Simulation summary

LaZrCu2Ga2 (space group P-6m2) by r²SCAN -> phonon contribution to the basal-plane electrical resistivity at 300 K 133.0 micro-ohm cm, c-axis electron-phonon resistivity at 300 K 476.7 micro-ohm cm, dimensionless electron–phonon coupling λ_el-ph 1.432, mean free path l_e of conduction electrons at 300 K 2.035 nm
BaPtCu4 (space group P-6m2) by r²SCAN -> phonon contribution to the basal-plane electrical resistivity at 300 K 24.94 micro-ohm cm, c-axis electron-phonon resistivity at 300 K 15.18 micro-ohm cm, dimensionless electron–phonon coupling λ_el-ph 0.251, mean free path l_e of conduction electrons at 300 K 11.29 nm
MoWAl (space group I4mm) by r²SCAN -> phonon contribution to the basal-plane electrical resistivity at 300 K 60.59 micro-ohm cm, c-axis electron-phonon resistivity at 300 K 34.17 micro-ohm cm, dimensionless electron–phonon coupling λ_el-ph 1.310, mean free path l_e of conduction electrons at 300 K 2.687 nm
NbCu2Al (space group P63/mmc) by r²SCAN (remark: doubtful) -> phonon contribution to the basal-plane electrical resistivity at 300 K 45.50 micro-ohm cm, c-axis electron-phonon resistivity at 300 K 21.14 micro-ohm cm, dimensionless electron–phonon coupling λ_el-ph 0.139, mean free path l_e of conduction electrons at 300 K 11.62 nm
MgZrCd (space group P4/nmm) by r²SCAN -> phonon contribution to the basal-plane electrical resistivity at 300 K 22.93 micro-ohm cm, c-axis electron-phonon resistivity at 300 K 62.41 micro-ohm cm, dimensionless electron–phonon coupling λ_el-ph 0.660, mean free path l_e of conduction electrons at 300 K 8.439 nm
HfRuRh2B (space group P4/mmm) by r²SCAN -> phonon contribution to the basal-plane electrical resistivity at 300 K 49.40 micro-ohm cm, c-axis electron-phonon resistivity at 300 K 25.86 micro-ohm cm, dimensionless electron–phonon coupling λ_el-ph 0.495, mean free path l_e of conduction electrons at 300 K 4.691 nm
Ba3CaMg2 (space group P4/mmm) by r²SCAN -> phonon contribution to the basal-plane electrical resistivity at 300 K 49.02 micro-ohm cm, c-axis electron-phonon resistivity at 300 K 79.45 micro-ohm cm, dimensionless electron–phonon coupling λ_el-ph 0.333, mean free path l_e of conduction electrons at 300 K 4.981 nm
V3Mo3Sb2 (space group R32) by r²SCAN -> phonon contribution to the basal-plane electrical resistivity at 300 K 31.43 micro-ohm cm, c-axis electron-phonon resistivity at 300 K 31.70 micro-ohm cm, dimensionless electron–phonon coupling λ_el-ph 0.551, mean free path l_e of conduction electrons at 300 K 3.967 nm
W2AlSi3 (space group P4mm) by GGA-PBEsol -> phonon contribution to the basal-plane electrical resistivity at 300 K 17.49 micro-ohm cm, c-axis electron-phonon resistivity at 300 K 57.00 micro-ohm cm, dimensionless electron–phonon coupling λ_el-ph 0.243, mean free path l_e of conduction electrons at 300 K 8.698 nm
CaCuAl (space group P-62m) by r²SCAN -> phonon contribution to the basal-plane electrical resistivity at 300 K 15.47 micro-ohm cm, c-axis electron-phonon resistivity at 300 K 16.91 micro-ohm cm, dimensionless electron–phonon coupling λ_el-ph 0.340, mean free path l_e of conduction electrons at 300 K 9.568 nm
IrO2 (space group P42/mnm) by r²SCAN -> phonon contribution to the basal-plane electrical resistivity at 300 K 7.353 micro-ohm cm, c-axis electron-phonon resistivity at 300 K 12.25 micro-ohm cm, dimensionless electron–phonon coupling λ_el-ph 0.166, mean free path l_e of conduction electrons at 300 K 15.54 nm; vs expt.: resistivity 28 μΩ cm (rutile, single crystal, in the basal plane, 300 K, resistivity), resistivity 49 μΩ cm (rutile, single crystal, along c, 300 K, resistivity)
Zr4Zn3In (space group P4/mmm), same cell size and shape as Zr4Au3In by r²SCAN -> phonon contribution to the basal-plane electrical resistivity at 300 K 34.50 micro-ohm cm, c-axis electron-phonon resistivity at 300 K 66.70 micro-ohm cm, dimensionless electron–phonon coupling λ_el-ph 0.646, mean free path l_e of conduction electrons at 300 K 3.802 nm
AgPd (space group P4/mmm), superlattice with a 3 + 3 repeat by r²SCAN -> phonon contribution to the basal-plane electrical resistivity at 300 K 8.508 micro-ohm cm, c-axis electron-phonon resistivity at 300 K 10.36 micro-ohm cm, dimensionless electron–phonon coupling λ_el-ph 0.356, mean free path l_e of conduction electrons at 300 K 16.75 nm
HfNbPd (space group P4/nmm), on the lattice of HfNbAg by r²SCAN -> phonon contribution to the basal-plane electrical resistivity at 300 K 32.12 micro-ohm cm, c-axis electron-phonon resistivity at 300 K 33.77 micro-ohm cm, dimensionless electron–phonon coupling λ_el-ph 0.534, mean free path l_e of conduction electrons at 300 K 4.329 nm
TiReSi (space group P-62m) by GGA-PBEsol -> phonon contribution to the basal-plane electrical resistivity at 300 K 89.65 micro-ohm cm, c-axis electron-phonon resistivity at 300 K 28.62 micro-ohm cm, dimensionless electron–phonon coupling λ_el-ph 0.230, mean free path l_e of conduction electrons at 300 K 7.200 nm
TiTaHfAl5 (space group P4/mmm) by r²SCAN -> phonon contribution to the basal-plane electrical resistivity at 300 K 14.88 micro-ohm cm, c-axis electron-phonon resistivity at 300 K 27.50 micro-ohm cm, dimensionless electron–phonon coupling λ_el-ph 0.194, mean free path l_e of conduction electrons at 300 K 11.79 nm
Nb4B2SnSb (space group P-6m2), same cell size and shape as Nb4B2SnAs by GGA-PBEsol -> phonon contribution to the basal-plane electrical resistivity at 300 K 19.99 micro-ohm cm, c-axis electron-phonon resistivity at 300 K 16.11 micro-ohm cm, dimensionless electron–phonon coupling λ_el-ph 0.207, mean free path l_e of conduction electrons at 300 K 14.11 nm
TaRuAl (space group P-62m) by r²SCAN (remark: doubtful) -> phonon contribution to the basal-plane electrical resistivity at 300 K 105.7 micro-ohm cm, c-axis electron-phonon resistivity at 300 K 172.6 micro-ohm cm, dimensionless electron–phonon coupling λ_el-ph 0.576, mean free path l_e of conduction electrons at 300 K 4.564 nm
AgPd5Al4 (space group P4/mmm) by r²SCAN -> phonon contribution to the basal-plane electrical resistivity at 300 K 7.265 micro-ohm cm, c-axis electron-phonon resistivity at 300 K 8.684 micro-ohm cm, dimensionless electron–phonon coupling λ_el-ph 0.342, mean free path l_e of conduction electrons at 300 K 15.61 nm
BaZrCu (space group P4/nmm) by r²SCAN -> phonon contribution to the basal-plane electrical resistivity at 300 K 92.85 micro-ohm cm, c-axis electron-phonon resistivity at 300 K 204.8 micro-ohm cm, dimensionless electron–phonon coupling λ_el-ph 1.103, mean free path l_e of conduction electrons at 300 K 1.574 nm
Nb2SiC (space group P63/mmc) by r²SCAN -> phonon contribution to the basal-plane electrical resistivity at 300 K 24.85 micro-ohm cm, c-axis electron-phonon resistivity at 300 K 12.52 micro-ohm cm, dimensionless electron–phonon coupling λ_el-ph 0.362, mean free path l_e of conduction electrons at 300 K 9.114 nm
Hf4RhAg (space group P4/mmm) by r²SCAN -> phonon contribution to the basal-plane electrical resistivity at 300 K 16.76 micro-ohm cm, c-axis electron-phonon resistivity at 300 K 52.46 micro-ohm cm, dimensionless electron–phonon coupling λ_el-ph 0.255, mean free path l_e of conduction electrons at 300 K 8.395 nm
Mg5Pd (space group P4/mmm) by r²SCAN -> phonon contribution to the basal-plane electrical resistivity at 300 K 5.393 micro-ohm cm, c-axis electron-phonon resistivity at 300 K 6.811 micro-ohm cm, dimensionless electron–phonon coupling λ_el-ph 0.227, mean free path l_e of conduction electrons at 300 K 23.02 nm
Hf3CuAl3Si2 (space group P-62m) by r²SCAN (remark: doubtful) -> phonon contribution to the basal-plane electrical resistivity at 300 K 61.00 micro-ohm cm, c-axis electron-phonon resistivity at 300 K 63.89 micro-ohm cm, dimensionless electron–phonon coupling λ_el-ph 0.165, mean free path l_e of conduction electrons at 300 K 10.81 nm
SrHfAu2Ga2 (space group P-6m2) by r²SCAN -> phonon contribution to the basal-plane electrical resistivity at 300 K 19.63 micro-ohm cm, c-axis electron-phonon resistivity at 300 K 26.93 micro-ohm cm, dimensionless electron–phonon coupling λ_el-ph 0.211, mean free path l_e of conduction electrons at 300 K 12.50 nm
Y4SbS3 (space group I4/mmm) by r²SCAN -> phonon contribution to the basal-plane electrical resistivity at 300 K 38.80 micro-ohm cm, c-axis electron-phonon resistivity at 300 K 44.62 micro-ohm cm, dimensionless electron–phonon coupling λ_el-ph 0.698, mean free path l_e of conduction electrons at 300 K 3.607 nm
RhCu4Al5 (space group P4/m) by r²SCAN -> phonon contribution to the basal-plane electrical resistivity at 300 K 9.771 micro-ohm cm, c-axis electron-phonon resistivity at 300 K 8.964 micro-ohm cm, dimensionless electron–phonon coupling λ_el-ph 0.307, mean free path l_e of conduction electrons at 300 K 17.07 nm
ZrHf2Ru3 (space group P4/mmm) by r²SCAN -> phonon contribution to the basal-plane electrical resistivity at 300 K 5.990 micro-ohm cm, c-axis electron-phonon resistivity at 300 K 6.532 micro-ohm cm, dimensionless electron–phonon coupling λ_el-ph 0.128, mean free path l_e of conduction electrons at 300 K 42.77 nm
YTa3Al8 (space group R3m), same cell size and shape as YZr3Al8 by GGA-PBEsol -> phonon contribution to the basal-plane electrical resistivity at 300 K 108.9 micro-ohm cm, c-axis electron-phonon resistivity at 300 K 117.9 micro-ohm cm, dimensionless electron–phonon coupling λ_el-ph 1.141, mean free path l_e of conduction electrons at 300 K 2.758 nm
TaNb5N6 (space group P-62m) by r²SCAN -> phonon contribution to the basal-plane electrical resistivity at 300 K 25.30 micro-ohm cm, c-axis electron-phonon resistivity at 300 K 17.68 micro-ohm cm, dimensionless electron–phonon coupling λ_el-ph 0.185, mean free path l_e of conduction electrons at 300 K 13.34 nm
SrTiPd2Al (space group I-4m2), same cell size and shape as SrScPd2Al by GGA-PBEsol -> phonon contribution to the basal-plane electrical resistivity at 300 K 86.52 micro-ohm cm, c-axis electron-phonon resistivity at 300 K 234.5 micro-ohm cm, dimensionless electron–phonon coupling λ_el-ph 0.631, mean free path l_e of conduction electrons at 300 K 1.712 nm
RuSn2 (space group I4/mcm) by GGA-PBEsol -> phonon contribution to the basal-plane electrical resistivity at 300 K 27.43 micro-ohm cm, c-axis electron-phonon resistivity at 300 K 56.39 micro-ohm cm, dimensionless electron–phonon coupling λ_el-ph 1.261, mean free path l_e of conduction electrons at 300 K 4.052 nm